Computed values

C₅H₆N₂O₅ (P1̄, triclinic)
functional: HSE06+D3
cell volume per atom: 9.1 A^3/atom
measured: volume = 9.51 Å³/atom (298 K, diffraction)

Au₅AsS₄ (P1̄, triclinic)
functional: r2SCAN meta-GGA
cell volume per atom: 20.6 A^3/atom